Simulation summary

When Ag3AsSe3 (space group R3c, No. 161) is calculated with G₀W₀@r2SCAN, the least direct gap by G0W0 from r2SCAN is 1.88 eV and the excess of the least direct gap over the band gap by G0W0 from r2SCAN is 0.46 eV.
We ran G₀W₀@r2SCAN on BaSrYNbO6 (space group F-43m, No. 216) and found that its least direct gap by G0W0 from r2SCAN is 4.97 eV and its excess of the least direct gap over the band gap by G0W0 from r2SCAN is 0.00 eV.
When LiYSiSe4 (space group P21, No. 4) (start: r²SCAN) is calculated with G₀W₀@r2SCAN, the least direct gap by G0W0 from r2SCAN is 3.76 eV and the excess of the least direct gap over the band gap by G0W0 from r2SCAN is 0.12 eV.
When Sr2TiGeO6 (space group Fm-3m) is calculated with G₀W₀@r2SCAN, the least direct gap by G0W0 from r2SCAN is 4.84 eV and the excess of the least direct gap over the band gap by G0W0 from r2SCAN is 0.00 eV.
We ran G₀W₀@r2SCAN on LiBaInSb2 (space group I-4m2) (start: r²SCAN) and found that its least direct gap by G0W0 from r2SCAN is 0.69 eV and its excess of the least direct gap over the band gap by G0W0 from r2SCAN is 0.09 eV.
When Rb2SiF6 (space group Fm-3m) is calculated with G₀W₀@r2SCAN, the least direct gap by G0W0 from r2SCAN is 12.70 eV and the excess of the least direct gap over the band gap by G0W0 from r2SCAN is 0.00 eV.
When SiO2 (space group P-421m, No. 113) (start: r²SCAN) is calculated with G₀W₀@r2SCAN, the least direct gap by G0W0 from r2SCAN is 9.83 eV and the excess of the least direct gap over the band gap by G0W0 from r2SCAN is 0.00 eV. When SiO2 (P42/mnm) is measured, the optical gap is 8.75 eV (single crystal, 290 K, optical absorption threshold).
When Tl2CdGeSe4 (space group I-42m, No. 121) (start: r²SCAN) is calculated with G₀W₀@r2SCAN, the least direct gap by G0W0 from r2SCAN is 1.55 eV and the excess of the least direct gap over the band gap by G0W0 from r2SCAN is 0.00 eV. As measured, it has a band gap of 1.71 eV (tetragonal).
When SnI2 (space group Pnma, No. 62) (start: r²SCAN) is calculated with G₀W₀@r2SCAN, the least direct gap by G0W0 from r2SCAN is 3.29 eV and the excess of the least direct gap over the band gap by G0W0 from r2SCAN is 0.15 eV. Experiment gives SnI2 (layered 2H-PbI2 type (1T) monolayer, P-3m1) a band gap of 2.9 eV (monolayer, film, scanning tunnelling spectroscopy).
When KScP2O7 (space group P312, No. 149) (start: r²SCAN) is calculated with G₀W₀@r2SCAN, the least direct gap by G0W0 from r2SCAN is 9.17 eV and the excess of the least direct gap over the band gap by G0W0 from r2SCAN is 0.32 eV.
When Li2CaI4 (space group I-4, No. 82) (start: r²SCAN) is calculated with G₀W₀@r2SCAN, the least direct gap by G0W0 from r2SCAN is 6.49 eV and the excess of the least direct gap over the band gap by G0W0 from r2SCAN is 0.00 eV.
We ran G₀W₀@r2SCAN on LiNbWO6 (space group P-421m, No. 113) and found that its least direct gap by G0W0 from r2SCAN is 4.09 eV and its excess of the least direct gap over the band gap by G0W0 from r2SCAN is 0.04 eV.
When LiZnPO4 (space group R3) is calculated with G₀W₀@r2SCAN, the least direct gap by G0W0 from r2SCAN is 7.75 eV and the excess of the least direct gap over the band gap by G0W0 from r2SCAN is 0.00 eV.
When K3P (space group P63/mmc, No. 194) is calculated with G₀W₀@r2SCAN, the least direct gap by G0W0 from r2SCAN is 1.16 eV and the excess of the least direct gap over the band gap by G0W0 from r2SCAN is 0.06 eV.
We ran G₀W₀@r2SCAN on Ac2O2S (space group I4/mmm, No. 139) and found that its least direct gap by G0W0 from r2SCAN is 4.61 eV and its excess of the least direct gap over the band gap by G0W0 from r2SCAN is 0.16 eV.
When K2AgSb (space group Cmcm, No. 63) (start: r²SCAN) is calculated with G₀W₀@r2SCAN, the least direct gap by G0W0 from r2SCAN is 2.26 eV and the excess of the least direct gap over the band gap by G0W0 from r2SCAN is 0.23 eV.
We ran G₀W₀@r2SCAN on Li2(BF4)F (space group I41/amd, No. 141) and found that its least direct gap by G0W0 from r2SCAN is 13.38 eV and its excess of the least direct gap over the band gap by G0W0 from r2SCAN is 0.10 eV.
We ran G₀W₀@r2SCAN on LuTaO4 (space group P21, No. 4) and found that its least direct gap by G0W0 from r2SCAN is 5.65 eV and its excess of the least direct gap over the band gap by G0W0 from r2SCAN is 0.12 eV.
When CsBaBr3 (space group Cmcm, No. 63) (start: r²SCAN) is calculated with G₀W₀@r2SCAN, the least direct gap by G0W0 from r2SCAN is 7.27 eV and the excess of the least direct gap over the band gap by G0W0 from r2SCAN is 0.00 eV.
When Be2(SO4)F2 (space group C2, No. 5) (start: r²SCAN) is calculated with G₀W₀@r2SCAN, the least direct gap by G0W0 from r2SCAN is 11.32 eV and the excess of the least direct gap over the band gap by G0W0 from r2SCAN is 0.04 eV.
When NaCaAlF6 (space group P321) is calculated with G₀W₀@r2SCAN, the least direct gap by G0W0 from r2SCAN is 12.49 eV and the excess of the least direct gap over the band gap by G0W0 from r2SCAN is 0.02 eV.
We ran G₀W₀@r2SCAN on LaHS (space group P63/mmc, No. 194) (start: r²SCAN) and found that its least direct gap by G0W0 from r2SCAN is 3.71 eV and its excess of the least direct gap over the band gap by G0W0 from r2SCAN is 0.00 eV.
We ran G₀W₀@r2SCAN on LuHfTaO6 (space group Cc) and found that its least direct gap by G0W0 from r2SCAN is 5.93 eV and its excess of the least direct gap over the band gap by G0W0 from r2SCAN is 0.14 eV.
We ran G₀W₀@r2SCAN on Hg2As3Cl (space group C2/c, No. 15) (start: r²SCAN) and found that its least direct gap by G0W0 from r2SCAN is 2.00 eV and its excess of the least direct gap over the band gap by G0W0 from r2SCAN is 0.35 eV.